Calculated properties

r2SCAN gives Ba$_2$Hg$_3$Ga intermetallic (space group Pmm2, #25) (lattice fixed to that of Ba$_2$Ag$_3$Ga) (remark: doubtful) a density of states within about 0.2 eV of the Fermi energy of 0.685 states/eV per atom.
SOGGA gives In6NPSb4 (space group Pmm2) a formation energy from the elements of 0.06 eV atom⁻¹.
HSE06 gives strontium silver sulfide (SrAg$_2$S$_2$) (space group P-3m1, #164) a Debye temperature (elastic) of 263.4 K.
HSE06 predicts that Hf$_2$CuPd intermetallic (space group Fm-3m, #225) has a wavenumber of the lowest-lying optical phonon at the Brillouin zone centre (negative if imaginary) of 59.32 cm⁻¹.
rVV10 predicts that SnMo2S5Se (space group Cm) (-3% biaxial strain in the (001) plane) has a mean biaxial stress (tension positive) of -3.257 GPa.
HSE06 predicts that lithium lead fluoride (Li$_2$PbF$_6$) (space group P-31m, #162) has an electron band mass of 0.86 m0.
PET-MAD-S 1.6 (machine-learned potential) gives BeZnPb2Sb2As2 (space group P1) a bulk elastic modulus of 50 GPa.
GFN1-xTB (tight binding) predicts that GaAl$_2$BP$_4$ (space group R3m, #160) has a wavenumber of the lowest-lying optical phonon at the Brillouin zone centre (negative if imaginary) of 65.50 cm⁻¹.
r2SCAN gives Ba2ZnH6 (space group P-3m1) (+2.4% biaxial strain in the (0001) plane) a cell volume per atom of 13.9 Å³ per atom.
HSE06 predicts that Cs$_2$SiCl$_4$Br$_2$ (space group I4/mmm, #139) has a calculated E$_{gap}$ of 4.04 eV.
MACE-MPA-0 (machine-learned potential) predicts that ordered BeGeP$_{1.5}$Sb$_{0.5}$ (space group C2, #5) has a formation energy from the elements of -0.15 eV atom⁻¹.
r2SCAN gives L21 MnCo$_2$Al a unit-cell parameter a of 5.661 Å, a ρ of 7.313 g/cc and a mean nearest-neighbor separation of 2.451 Å. In experiments on MnCo2Al (Fm-3m), a = 5.755 Å.